DFT-r2SCAN gives the As(Te) defect (site 4 of 4) in Pb7SSe2Te4 in P1 (1 in every 8 substituted) a calculated widest gap in the density of states around E_F of 0.533 eV and a calculated E_gap (HOMO-LUMO) of 0.000 eV. PBE0-1/3 gives the V(B)^0 defect in InAlB2N4 in Pmm2 (calculated in a cell of 32 atoms) (remark: doubtful: the moment doesn't fit the electron count, so bands are partly filled on this k-mesh) a calculated widest gap in the density of states around E_F of 1.947 eV, a calculated E_gap (HOMO-LUMO) of 0.000 eV, a total spin moment per cell of 2.25 μ_B and a maximum local spin moment of 0.562 μ_B. DFT-HSE06 predicts that the Te(Se)^0 defect (site 2 of 5) in Cd3Zn3Se5Te in Cm (calculated in a cell of 36 atoms) has a calculated widest gap in the density of states around E_F of 1.682 eV and a calculated E_gap (HOMO-LUMO) of 1.682 eV. HSEsol predicts that the Cu(i)^0 defect in cubic potassium bismuthide in Fm-3m (calculated in a cell of 32 atoms) (remark: doubtful: the k-mesh, or the interpolation on it, may be too coarse) has a calculated widest gap in the density of states around E_F of 0.347 eV and a total spin moment per cell of 1 μ_B. DFT-HSE06 predicts that the V(Sn)^0 defect in PbSn2SSe2 in I4/mmm (calculated in a cell of 30 atoms) (remark: doubtful: the cells may differ in a second way, such as a distortion that only some of them made, so their differences needn't come from the stated change) has a calculated widest gap in the density of states around E_F of 0.340 eV and a calculated E_gap (HOMO-LUMO) of 0.000 eV. GW (G0W0@r²SCAN) predicts that Cs2Zn3S4 in Ibam has a calculated widest gap in the density of states around E_F of 4.452 eV and a calculated E_gap (HOMO-LUMO) of 4.452 eV. DFT-HSE06 predicts that Au substituting for Cd in Cs4CdZnPb2 in C2/m (1 in 4) (remark: doubtful) has a calculated widest gap in the density of states around E_F of 0.244 eV and a calculated E_gap (HOMO-LUMO) of 0.244 eV. As measured, undoped CrSbS3 (Pnma) has a band gap of 0.9 eV (resistivity against temperature). DFT-HSE06 gives the P(S) defect (next to 2 Cr and 1 Sb) in chromium antimony trisulfide in Pnma (1 in every 24 substituted) (remark: doubtful: the moment doesn't fit the electron count, so bands are partly filled on this k-mesh) a calculated widest gap in the density of states around E_F of 1.391 eV, a calculated E_gap (HOMO-LUMO) of 0.000 eV, a total spin moment per cell of 24 μ_B and a maximum local spin moment of 3.076 μ_B. r²SCANh gives Rb2MgMnF6 in Fm-3m a calculated widest gap in the density of states around E_F of 5.360 eV, a calculated E_gap (HOMO-LUMO) of 5.360 eV and a maximum local spin moment of 4.473 μ_B. r²SCAN50 predicts that Cd substituting for Tl in NaLa2TlTe4 in P2/m (1 in 4) (remark: doubtful: a hybrid seldom loses a moment, so this one has probably kept a false state from its start) has a calculated widest gap in the density of states around E_F of 1.907 eV, a calculated E_gap (HOMO-LUMO) of 0.000 eV, a total spin moment per cell of 0.000 μ_B and a maximum local spin moment of 0.000 μ_B. DD-RSH-CAM predicts that the N(O) defect (site 1 of 2) in AcCd2BiO6 in R3 (1 in every 18 substituted) (remark: doubtful) has a calculated widest gap in the density of states around E_F of 2.657 eV. evGW@r²SCAN predicts that Rb2Cd2OSe2 in C2/m has a calculated widest gap in the density of states around E_F of 2.667 eV and a calculated E_gap (HOMO-LUMO) of 2.667 eV. In experiments on undoped ZnO (P63mc), the band gap is 3.2 eV (bulk). mBJ predicts that vanadium incorporated on the Zn sublattice in B1 zinc(II) oxide (doped with 3.7% vanadium) has a calculated widest gap in the density of states around E_F of 2.592 eV and a calculated E_gap (HOMO-LUMO) of 0.318 eV. When undoped Cu2ZnGeS4 (stannite, I-42m) is measured, the band gap is 2.25 eV (300 K, direct). DFT-HSE06 gives the Pb(Ge) defect in stannite-type CZGS (1 in every 4 substituted) a calculated widest gap in the density of states around E_F of 0.759 eV and a calculated E_gap (HOMO-LUMO) of 0.759 eV. DFT-HSE06 gives Nb4Pt5Ge5 in C2 a calculated widest gap in the density of states around E_F of 1.401 eV and a calculated E_gap (HOMO-LUMO) of 1.401 eV. Measurements on Ba2In2O5 (Ima2) find an optical gap of 2.94 eV (at an unstated temperature, by diffuse reflectance spectroscopy, on a polycrystal). vdW-DF-cx predicts that brownmillerite barium indate has a calculated widest gap in the density of states around E_F of 1.044 eV and a calculated E_gap (HOMO-LUMO) of 1.044 eV.